At the r²SCANh, of the electrons alone, at long wavelengths level, ZrSi2O6 [C2/c] shows a refractive index of 1.692 and a birefringence of 0.048.
At the r²SCAN+U, of the electrons alone, at long wavelengths level, CuMgVO4 [#63] shows a refractive index of 2.150 and a birefringence of 0.421.
At the HSE06, on the structure from r²SCAN+U, of the electrons alone, at long wavelengths level, murdochite-type Ni6MnO8 shows a refractive index of 2.237 and a birefringence of 0.000.
According to HSE06, on the structure from r²SCAN+U, of the electrons alone, at long wavelengths, CoCrO4 [#63] has a refractive index of 2.145 and a birefringence of 0.206.
According to r²SCAN, of the electrons alone, at long wavelengths, La3InTe6 [#58] has a refractive index of 3.382 and a birefringence of 0.210.
At the PBEsol+U, on the structure from r²SCAN+U, of the electrons alone, at long wavelengths level, Sr2GdCu2TaO8 [#140] shows a refractive index of 2.499 and a birefringence of 0.417.
At the HSE06, on the structure from r²SCAN+U, of the electrons alone, at long wavelengths level, Ti2V4O9 [#165] shows a refractive index of 3.029 and a birefringence of 1.115.
According to HSE06, on the structure from r²SCAN+U, of the electrons alone, at long wavelengths, Ag2NiMnO4 [P2/c] has a refractive index of 2.630 and a birefringence of 0.158.
At the HSE06, on the structure from r²SCAN+U, of the electrons alone, at long wavelengths level, NaMnVO4 [Pnma] shows a refractive index of 1.947 and a birefringence of 0.075.
At the HSEsol, of the electrons alone, at long wavelengths level, Ga2Te3 [Cc] shows a refractive index of 3.059 and a birefringence of 0.115.
According to HSE06, on the structure from r²SCAN+U, of the electrons alone, at long wavelengths, Y2MnFeO6 [#14] has a refractive index of 2.234 and a birefringence of 0.080.
According to HSE06, of the electrons alone, at long wavelengths, Ba4Hf3TiO12 [P4/mmm] has a refractive index of 2.096 and a birefringence of 0.004.
According to HSE06, on the structure from r²SCAN+U, of the electrons alone, at long wavelengths, DyFeO3 [Pnma] has a refractive index of 2.232 and a birefringence of 0.052. When it is measured, the size of the birefringence is 0.034 (orthorhombic perovskite, at 633 nm).
According to HSE06, of the electrons alone, at long wavelengths, Ba4Nb2O9 [#150] has a refractive index of 1.902 and a birefringence of 0.075.
According to HSE06, of the electrons alone, at long wavelengths, rhombohedral BiFeO3 [#161] has a refractive index of 2.478 and a birefringence of 0.128. As measured, BiFeO3 (R3c) has a size of the birefringence of 0.34 (at 550 nm, optically negative, 297 K, retardation measured on an oblique cut). As measured, BiFeO3 (rhombohedral perovskite, R3c) has a refractive index of 2.6 (at 445 nm, 298 K, approximate peak value, sol-gel film on Si, trace Bi2Fe4O9, spectroscopic ellipsometry).
According to HSE06, of the electrons alone, at long wavelengths, Ba2LuTaO6 [#225] has a refractive index of 2.025 and a birefringence of 0.000.
According to HSE06, on the structure from r²SCAN, of the electrons alone, at long wavelengths, LuMoO4 [P2/c] has a refractive index of 2.194 and a birefringence of 0.077.
At the HSE06, on the structure from r²SCAN+U, of the electrons alone, at long wavelengths level, Rb2VO3 [Cmce] shows a refractive index of 1.703 and a birefringence of 0.050.
At the r²SCAN, of the electrons alone, at long wavelengths level, scheelite-type SrMoO4 [I41/a] shows a refractive index of 1.859 and a birefringence of 0.002. Experimentally, SrMoO4 (I41/a) has a refractive index of 1.91 (at 589 nm).